First-principles data

At the DFT-LDA level, InGaAsSb (P3m1) (strained +4.5% in shear between [0001] and [1-100]) (remark: without LO-TO splitting) shows a highest Γ-point phonon frequency of 245 cm-1. According to GGA-PBE, SnSiO4 (F-43m) has an enthalpy of formation of -1.98 eV atom⁻¹. At the PET-OMAD-S (machine-learned potential) level, ordered Hf0.6Ti0.4N (R-3m) (-0.75% (0001) biaxial strain) shows a total energy per atom referenced to zero strain of 1.444 meV/atom and an average in-plane stress (tensile positive) of -2.965 GPa. Experiment gives Ge (Fd-3m) a volume of 22.63 Å³/atom (diffraction). According to GFN1-xTB (tight binding), fcc Ge has an average volume per atom of 18.5 Å³ per atom. At the r²SCAN level, Ge7C (P3m1) shows an average volume per atom of 20.1 Å³ per atom. According to PET-MAD-S 1.6 (machine-learned potential), In3PAsSb (Cm) (+0.75% (001) biaxial strain) has an average volume per atom of 29.7 Å³ per atom. At the WC level, YNiAl (P-62m) (remark: doubtful: it includes the strain energy of another functional's geometry) shows an enthalpy of formation of -0.61 eV atom⁻¹. According to PBE+U, Cs2Fe4GeO9 (C2) has a magnetic moment per atom of 0.00 μ_B/atom. At the GGA-PBEsol level, Ca2ZnN2 (I4/mmm) shows a lowest q = 0 optical phonon frequency ν_opt (minus sign if imaginary) of 163.0 cm-1. At the TPSS level, ordered Si0.5Sn0.5 (P-3m1) (remark: doubtful: it includes the strain energy of another functional's geometry) shows an enthalpy of formation of 0.26 eV atom⁻¹. At the DFT-LDA level, ordered Mo0.5W0.5Te2 (P-6m2) shows a theoretical VBM–CBM gap of 0.69 eV. According to GGA-PBE, PbAl2TiO6 (R32) has an average volume per atom of 10.6 Å³ per atom.